Compound  Symmetry  Case  Theory  Remark  Result  experiment
half-Heusler titanium cobalt antimonide  -  -1.2% biaxial strain in the (001) plane  PET-OMAD-S (machine-learned potential)  -  strain energy 4.409 meV/atom; average in-plane stress (tensile positive) -3.620 GPa  -
cubic cadmium telluride  -  +1.5% biaxial strain in the (001) plane, other dimensions held  RPBE  -  CBM effective mass 0.06 m0  unstrained CdTe (zincblende, F-43m): electron mass = 0.1 m_e
Al2BP3  I-4m2  -1% uniaxial strain along [100]  PET-OMat-S (machine-learned potential)  -  strain energy 0.933 meV/atom; longitudinal stress in uniaxial tension (+) or compression (−) -1.650 GPa  -
InAl2As2Sb  I-4m2  -  PBE0@PBE  -  calculated energy gap 2.01 eV  -
cubic lithium bismuthide  -  -  GLLB-SC  -  CBM effective mass 0.34 m0  -
Pt2Ga3  P-3m1  -  LAK  -  calculated energy gap 0.00 eV  -
MgAgSb  F-43m  -  PET-OMAD-S (machine-learned potential)  -  V/N 22.6 Å³ per atom  MgAgSb (I-4c2): volume = 22.27 Å³/atom (diffraction)
B2 cesium chloride  -  -  DFT-PBEsol  -  V/N 33.7 Å³ per atom  volume = 34.84 Å³/atom (diffraction)
InAl3Sb2As2  P-4m2  -  DFT-PBEsol  -  transverse acoustic velocity vT in polycrystalline form 2.603 km/s; θD from elastic constants 286.6 K  -
zinc(II) oxide  F-43m  -  MACE-MPA-0 (machine-learned potential)  -  V/N 12.4 Å³ per atom  ZnO (P63mc): volume = 11.80 Å³/atom (diffraction)
AlB2N2P  I-4m2  -3.6% uniaxial strain along [100], other dimensions held  DFT (LDA)  -  CBM effective mass 0.31 m0  -
TaNb  Pm-3m  on the lattice of TaMo  DFT (r2SCAN)  -  near-Fermi-level density of states (DOS, window half-width ≈ 0.2 eV) 1.294 states/eV per atom; mean Fermi velocity ⟨vF⟩ 5.999 10⁵ m/s; Drude ħω_p (rms average over x, y and z) 9.837 eV; mean ρ0 × λ over crystal directions 3.819 10⁻¹⁶ Ω m²  -
rutile-type ruthenium(IV) oxide  -  -3% biaxial strain in the (001) plane  DFT-PBEsol  -  (001) out-of-plane strain 2.199 %  -
InAlPAs  Pmm2  -1% biaxial strain in the (001) plane  PET-OMAD-S (machine-learned potential)  -  strain energy 1.384 meV/atom; average in-plane stress (tensile positive) -0.933 GPa  -
TiMoC  I41md  -  DFT (r2SCAN)  -  V/N 12.9 Å³ per atom  -
rocksalt lanthanum monotelluride  Fm-3m  -  DFT-PBEsol  -  density 6.780 g/cm3; average nearest-neighbor distance ⟨dNN⟩ 3.196 Å; cell length a 6.391 Å; average distance from the Te site to its 6 nearest neighbors 3.196 Å  density = 6.68 g/cm³ (cubic, theoretical density), a = 6.435 Å
B2AlN3  I-4m2  -  DFT-PBEsol  -  GH 222.0 GPa; Young's modulus (Voigt–Reuss–Hill average) 535.0 GPa; c11 671.6 GPa; c12 40.21 GPa; c13 173.4 GPa  -
AgCu2Al  P-6m2  on the lattice of AgCu2Sn  DFT-PBEsol  -  c-axis resistivity–mean free path product 10.15 10⁻¹⁶ Ω m²  -
rubidium azide  P4/mmm  +3% biaxial strain in the (100) plane  DFT-PBEsol  -  V/N 20.1 Å³ per atom  -
Nb2W2CN  P4mm  -  PET-MAD-S 1.6 (machine-learned potential)  -  GH 137.1 GPa; Young's modulus (Voigt–Reuss–Hill average) 351.1 GPa; c11 404.5 GPa; c12 201.1 GPa; c13 175.9 GPa; c33 483.9 GPa  -
zincblende silicon carbide  -  -  DFT (r2SCAN)  -  relative energy vs. the wurtzite polymorph -4.06 meV/atom  -
rocksalt lead(II) telluride  -  +1% biaxial strain in the (001) plane  DFT-PBEsol  -  density 8.154 g/cm3; average nearest-neighbor distance ⟨dNN⟩ 3.219 Å; smallest first-neighbour distance of tellurium 3.219 Å; distance from tellurium to the furthest atom in its first coordination sphere 3.254 Å; (001) out-of-plane strain -0.075 %  unstrained PbTe (altaite, Fm-3m): density = 8.16 g/cm³ (293 K)
bcc rubidium  -  -  DFT-PBEsol  -  ρ(300 K) 13.7 μΩ·cm  resistivity = 12.5 μΩ cm (bcc, 293.15 K)
SrGaSiH  P3m1  -  PET-OMAD-S (machine-learned potential)  -  V/N 18.0 Å³ per atom  volume = 19.00 Å³/atom (diffraction)
PtNiSi4  R-3m  -  DFT (r2SCAN)  -  V/N 14.6 Å³ per atom  -
antifluorite lithium sulphide  -  at 10 GPa  WC  -  V/N 13.1 Å³ per atom  Li2S (Fm-3m) at ambient pressure: volume = 15.62 Å³/atom (diffraction)
B2 MgSc  Pm-3m  -  PET-MAD-S 1.6 (machine-learned potential)  -  V/N 23.4 Å³ per atom  -
MoPt  Pmma  -  DFT-PBEsol  -  near-Fermi-level density of states (DOS, window half-width ≈ 0.2 eV) 0.717 states/eV per atom; mean Fermi velocity ⟨vF⟩ 3.781 10⁵ m/s; Drude ħω_p (rms average over x, y and z) 5.112 eV; mean ρ0 × λ over crystal directions 9.068 10⁻¹⁶ Ω m²  -
BaCu2O2  I4/mmm  -  PW91  -  formation enthalpy -1.10 eV atom⁻¹  -
TaWNb2  F-43m  -  DFT-PBEsol  without LO-TO splitting  highest Γ-point phonon frequency 230 cm^-1  -
Ti2VC2N  I4mm  -  DFT-PBEsol  without LO-TO splitting  highest Γ-point phonon frequency 680 cm^-1  -
rocksalt tantalum monocarbide  Fm-3m  +1% biaxial strain in the (001) plane  DFT (r2SCAN)  -  ρ(300 K) 22.7 μΩ·cm  unstrained TaC (fcc, Fm-3m): resistivity = 30 μΩ cm (293 K)